DFT results

According to PBE0@PBE, trigonal Mg₂S₃Te₃Zn₄ in P3m1 has a calculated smallest direct gap of 2.227 eV.
According to DFT-r2SCAN, orthorhombic Cd₃Mg₂Te₆Zn in C222 (uniaxial ε_[100] = +1%, ε⊥ = 0) has a calculated smallest direct gap of 1.754 eV.
According to DFT-PBEsol, orthorhombic GeNa₂O₃ in Cmc2₁ (+3% (001) biaxial strain, out-of-plane dimension fixed) has a calculated smallest direct gap of 3.160 eV.
At the HSE06@PBE level, trigonal AlInN₂ in P3m1 (in the GaAlN₂ lattice) shows a calculated smallest direct gap of 2.777 eV. In the lab, Al0.5In0.5N (alloy, wurtzite, P63mc) shows an optical gap of 2.56 eV (film, sputtered on sapphire, degenerate n-type 10^20-10^21 cm-3, Burstein-Moss shifted).
According to DFT-HSE06, orthorhombic SbZn in Pbca has a calculated smallest direct gap of 0.985 eV.
At the HSE06@PBE level, Li2MgGeO4 in C2/m shows a calculated smallest direct gap of 5.279 eV. As measured, Li2MgGeO4 (orthorhombic Pmn2_1, Pmn21) has a band gap of 5.47 eV (powder, 300 K, diffuse reflectance spectroscopy).
According to HSE06@PBE, trigonal Mg₂O₃Zn in P3̄m1 has a calculated smallest direct gap of 5.111 eV.
At the HSE06@PBE level, cubic Br₃ClCs₄ in Im3̄m shows a calculated smallest direct gap of 5.882 eV.
According to AM05, cubic Br₃CsPb ((111) in-plane biaxial strain of -2%) has a calculated smallest direct gap of 1.550 eV.
According to vdW-DF2, CaLa2S4 in I-42d (+1% biaxial strain in the (001) plane) has a calculated smallest direct gap of 2.250 eV. When unstrained CaLa2S4 (Th3P4 type, I-43d) is measured, the band gap is 2.7 eV (powder).
At the DFT (LDA) level, tetragonal Hf₃O₈Zr in P4̄m2 ((100) in-plane biaxial strain of -0.5%) shows a calculated smallest direct gap of 4.184 eV.
According to rSCAN, a sheet of Ge2TeSe (-1% uniaxial strain along a shortest lattice vector) has a calculated smallest direct gap of 0.983 eV.
According to DFT-PBE, rhombohedral Br₃I₃K₂Te in R3m has a calculated smallest direct gap of 1.657 eV.
At the HSE06@PBE level, orthorhombic HfO₄Sn in Cmmm shows a calculated smallest direct gap of 4.196 eV.
According to DFT-PBEsol, a 2D sheet of GaTe has a calculated smallest direct gap of 1.954 eV.
At the HSE03 level, tetragonal AlLaO₄Sr in I4mm shows a calculated smallest direct gap of 4.559 eV.
According to DFT-HSE06, zincblende SeZn has a calculated smallest direct gap of 2.277 eV. Experimentally, it has a band gap of 2.7 eV (zincblende, 298 K).
According to DFT-HSE06, Rb2As3 in Fmmm has a calculated smallest direct gap of 0.931 eV.
According to HSE06@PBE, monoclinic AlAs₄Ga₃ in Cm (+4.5% uniaxial deformation along [001]) has a calculated smallest direct gap of 1.163 eV. In the lab, Ga0.75Al0.25As (alloy, F-43m) shows a band gap of 1.81 eV (film, 300 K, direct, reflectivity).
At the B3LYP level, tetragonal BaCaO₆Ti₂ in P4/mmm (uniaxial ε_[110] = +1%, ε⊥ = 0) shows a calculated smallest direct gap of 3.782 eV.
At the LAK level, LuTa3O9 in P21/m (-1.5% biaxial strain in the (100) plane) shows a calculated smallest direct gap of 4.324 eV.
At the HSE06@PBE level, tetragonal GeO₄Si in P4̄2₁m shows a calculated smallest direct gap of 4.549 eV.
According to HSEsol, monoclinic As₄In₅P in Cm ((001) in-plane biaxial strain of -1.5%) has a calculated smallest direct gap of 0.488 eV.
At the PBE0 level, rhombohedral Bi₃InS₃Se₃ in R3m (+2% (001) biaxial strain, out-of-plane dimension fixed) shows a calculated smallest direct gap of 1.547 eV.